We ran PBE+U on a (10-10)-oriented surface of zinc oxide (ZnO) (d$_{slab}$ = 11.2 Å) (remark: doubtful: it includes the strain energy of another functional's geometry) and found that its surface energy is 0.94 J m⁻².
We ran PBE on PtPdSi$_2$ [P2$_1$/m] and found that its DOS within ~0.2 eV of E$_F$ is 0.267 states/eV per atom.
We ran PBE on a neutral Va$_\text{Ca}$ center (6-fold site) in Ca$_3$BAsO$_3$ [P6$_3$/mmc] (periodic cell with 48 atoms) and found that its cell spin magnetic moment is 1.999 μ_B and its maximum site-projected spin moment is 0.257 μ_B.
We ran PBE+D3(BJ) on BiSbSeTe$_2$ [P2/m] and found that its mean interlayer d-spacing is 9.851 Å.
We ran rev-vdW-DF2 on a neutral Ge-on-Sb antisite (site 2 of 2) in GeSb2S4 [R3m] (28-atom cell) and found that its mean outward relaxation of the nearest neighbours around the defect is -0.033 Å and its maximum host-atom displacement is 0.139 Å.
We ran PBEsol on the (110) surface of B2 RuAl [Pm-3m] (10.6 Å film) and found that its DOS within ~0.2 eV of E$_F$ is 0.984 states/eV per atom.
We ran PET-OMat-S (machine-learned potential) on a (11-20)-oriented GaAlSb$_2$ surface [P3m1] (d$_{slab}$ = 6.6 Å) and found that its surface energy is 0.46 J m⁻².
When Sc$_4$InAl$_2$GaN$_8$ [P2/m] is calculated with r2SCAN, the theoretical bandgap is 1.30 eV.
We ran PBEsol on MgZnSn2O6 [R3] and found that its electron band mass is 0.24 m_e.
When a neutral Al vacancy in InAlSe3 [R3c] (30-atom cell, from the pure elements) is calculated with PBE (remark: doubtful), the formation energy is 3.90 eV.
We ran PBE on a neutral W$_\text{Al}$ center (site 3 of 5) in WMoAl$_{10}$ [P312] (relative to the pure elements, supercell of 36 atoms) and found that its formation energy is 1.14 eV.
When a neutral Mo vacancy (site 2 of 2) in TiMo2TaS8 [Pmm2] (24-atom cell) is calculated with r²SCAN+D3(BJ), the DOS within ~0.4 eV of E$_F$ is 0.482 states/eV per atom.
We ran r²SCAN0 on β-GaAlO$_3$ and found that its theoretical widest gap in the density of states around E$_F$ is 5.980 eV and its theoretical E$_{LUMO}$ − E$_{HOMO}$ is 5.980 eV. When GaAlO3 (alloy, R-3c) is measured, the band gap is 6.45 eV (film, XPS energy-loss onset).
When Ga2AlNAs2 [I-4m2] is calculated with PET-OMat-S+D3(BJ) (machine-learned potential), the E$_{form}$ is -0.20 eV atom⁻¹.
When a two-dimensional structure of graphite (carbon) [P6$_3$/mmc] (1 ML) is calculated with MS2, the theoretical bandgap is 0.00 eV. In experiments on C (P63/mmc), the band gap is 0.0 eV (film, 1 layer, electrical transport in field-effect transistors).
We ran SevenNet-0 (machine-learned potential) on Si substituting for In in chalcopyrite CuInSe2 [I-42d] (1 in 8) and found that its substitutional energy is 0.91 eV.